Simulation summary

As measured, LaCuOSe (P4/nmm) has a band gap of 2.8 eV (ZrCuSiAs type). LC-ωPBE gives LaCuOSe (space group P4/nmm, no. 129) (on the r2SCAN structure) a calculated band gap of 7.33 eV.
HSEsol predicts that CaB3O3(OH)5·4H2O (space group P21/c) has a calculated band gap of 6.92 eV.
When Cs2ZnSn3Se8 (P212121) is measured, the band gap is 2.12 eV (orthorhombic). revPBE gives Cs2ZnSn3Se8 (space group P212121) (remark: it relaxed far from the starting structure) a calculated band gap of 1.47 eV.
Experimentally, CuGaSe2 (I-42d) has a band gap of 1.63 eV (chalcopyrite, 298 K). revPBE gives chalcopyrite CuGaSe2 a calculated band gap of 0.00 eV.
r²SCAN+rVV10, corrected for spin-orbit coupling predicts that Ba3NiTa2O9 (space group P-3m1, no. 164) has a calculated band gap of 3.15 eV.
DFT (PBE) predicts that Na2SiO3 (space group Cmc21) has a calculated band gap of 3.87 eV.
When CdIn2Te4 (I-4) is measured, the band gap is 1.15 eV (indirect). PBE0 predicts that defect chalcopyrite CdIn2Te4 (space group I-4, no. 82) has a calculated band gap of 2.29 eV.
Measurements on BeTe (F-43m) find a band gap of 2.8 eV (indirect). HSE06 with spin-orbit coupling predicts that zinc blende BeTe (on the r2SCAN structure) has a calculated band gap of 2.38 eV.
When Cu2ZnGeS4 (I-4) is measured, the band gap is 2.11 eV (10 K, optical transmission). PBE0 predicts that kesterite-type Cu2ZnGeS4 (on the r2SCAN structure) has a calculated band gap of 2.57 eV.
In experiments on Li2B4O7 (I41cd), the optical gap is 7.3 eV (absorption edge). hybrid DFT (HSE06) gives Li2B4O7 (space group I4_1cd, no. 110) a calculated band gap of 7.50 eV.
In the lab, GeS2 (amorphous) shows an optical gap of 3.2 eV (298 K, approximate). optB86b-vdW gives layered monoclinic GeS2 a calculated band gap of 2.21 eV.
As measured, K3SmGa3B12S12I (P6322) has an optical gap of 2.35 eV (diffuse reflectance). G₀W₀@HSE06 predicts that K3SmGa3B12S12I (space group P6_322, no. 182) (on the r2SCAN structure) (remark: 4f levels left out) has a calculated band gap of 4.47 eV.